- NbO6PbSn2 in P4mm, fixed Sn2TiPbO6 cell: DFT (r2SCAN) mean nearest-neighbour distance 2.053 Å, average Nb-site bond length (5 nearest neighbors) 1.957 Å
- Cd2Pb2S2SeTe in Amm2: mBJ calculated energy band gap 1.55 eV
- Nb8Ru in I4/mmm, uniaxially strained by -0.5% along [100]: DFT (r2SCAN) N(E) within ~0.2 eV of E_F 0.949 states/eV per atom, elastic strain energy 0.280 meV/atom, σ_uniaxial (tensile > 0) -0.927 GPa
- AlSb2GaN4 in I-4: WC (remark: doubtful: it includes the strain energy of another functional's geometry) ΔE_f 0.12 eV per atom
- Cu2MgNb in Fm-3m: hybrid DFT (HSE06) N(E) within ~0.2 eV of E_F 0.432 states/eV per atom, Fermi-surface average of v_F 5.416 10⁵ m/s, isotropic shear modulus μ (Hill approximation) 59.99 GPa, Young's modulus E in the Hill approximation 155.3 GPa, elastic stiffness c11 172.0 GPa, elastic stiffness c12 103.0 GPa
- TaNbWMo in P-43m: DFT (r2SCAN) ΔE_f -0.12 eV per atom
- Gd2MoO6 in I-42m: DFT (r2SCAN) total magnetic moment per atom 1.56 μ_B/atom
- W2Mo2Se3Te5 in P3m1: r²SCAN+rVV10 ΔE_f -0.34 eV per atom
- Co2MnNi in P4/mmm: DFT (r2SCAN) (remark: doubtful: it relaxed to a cell whose proportions differ from the given one's by over 8%) ΔE_f -0.07 eV per atom
- LiTaTe2 in P63/mmc: DFT (r2SCAN) electron effective mass 0.45 m_0
- CNTaV in R-3m: SevenNet-0 (machine-learned potential) V/N 10.0 Å³ per atom
- AlGa7Se5Te3 in P3m1, biaxial ε_∥ = -1.5%, (0001) plane: rev-vdW-DF2 (remark: doubtful) electron effective mass 0.10 m_0
- C2NbSi in P3m1: DFT (LDA) N(E) within ~0.4 eV of E_F 0.402 states/eV per atom
- Al2O5Si in Cmcm: DFT (PBEsol) V/N 9.3 Å³ per atom; vs observed: Al2O5Si (P-1): volume = 9.17 Å³/atom (298 K, diffraction)
- Ba3IrO6 in C2/m, biaxial ε_∥ = -1.2%, (010) plane: MACE-MPA-0 (machine-learned potential) elastic strain energy 1.896 meV/atom, ⟨σ_∥⟩ (tension positive) -1.484 GPa
- ZnN6 in C2, +2.4% biaxial strain in the (010) plane: hybrid DFT (HSE06) (remark: doubtful) electron effective mass 1.40 m_0
- Ag3Mg4Ru in P4/mmm: PBEsol+DMFT calculated energy band gap 0.00 eV
- CdMg5S6 in P3m1: DFT (PBEsol) bulk modulus 59 GPa
- NaNbO3 in P4mm, +5.4% shear strain between [001] and [110]: hybrid DFT (HSE06) (remark: doubtful) reciprocal of the direction-averaged inverse hole effective mass 1.486 m_0
- GaAl5P5As in P3m1: DFT (PBEsol) ΔE_f -0.52 eV per atom
- C12H4F4Cl2O2 in P-1, at a pressure of 1 GPa: r²SCAN+D3(BJ) wavenumber of the lowest-lying optical phonon at the Brillouin zone centre (negative if imaginary) 40.58 cm^-1
- carbon ditelluride (CTe2) in Pbcn: r²SCAN+D3(BJ) a-axis lattice constant 6.510 Å, length of lattice vector b 8.374 Å, lattice parameter c 7.693 Å, mass density 4.233 g/cc, mean nearest-neighbour distance 1.904 Å, shortest bond length from C to its first coordination sphere 1.904 Å
- RbICl6 in R-3m: LAK ΔE_f -0.86 eV per atom
- In2Ir4MoW in P4/mmm: hybrid DFT (HSE06) calculated energy band gap 0.00 eV
- ε-Ti2N in P42/mnm, +2.4% biaxial strain in the (100) plane, other dimensions held: hybrid DFT (HSE06) elastic strain energy 22.08 meV/atom, ⟨σ_∥⟩ (tension positive) 11.59 GPa
- GaAl4P5 in I-4m2: MACE-MPA-0 (machine-learned potential) wavenumber of the lowest-lying optical phonon at the Brillouin zone centre (negative if imaginary) 87.72 cm^-1
- TiNbCo5Pt in Pmm2: mBEEF N(E) within ~0.2 eV of E_F 0.610 states/eV per atom
- AlCo2Si2 in P-3m1: DFT (PBEsol) N(E) within ~0.2 eV of E_F 0.293 states/eV per atom, isotropic shear modulus μ (Hill approximation) 106.7 GPa, Young's modulus E in the Hill approximation 270.3 GPa, elastic stiffness c11 332.5 GPa, elastic stiffness c12 99.88 GPa, elastic stiffness c13 113.8 GPa
- SrMnAgP in P4/nmm: hybrid DFT (HSE06) N(E) within ~0.2 eV of E_F 0.274 states/eV per atom, electron spin polarization in an energy window around E_F -56.58 %, highest spin magnetic moment among all atomic sites 4.306 μB
- CrOs3Al2 in Cmmm: SOGGA11 N(E) within ~0.2 eV of E_F 0.727 states/eV per atom, highest spin magnetic moment among all atomic sites 0.000 μB
- HgMg3O7Zn3 in R3m: DFT (r2SCAN) calculated energy band gap 0.33 eV
- Ba2IrO6Sc in Fm-3m: MS0 N(E) within ~0.2 eV of E_F 0.296 states/eV per atom, electron spin polarization in an energy window around E_F -93.08 %, highest spin magnetic moment among all atomic sites 1.107 μB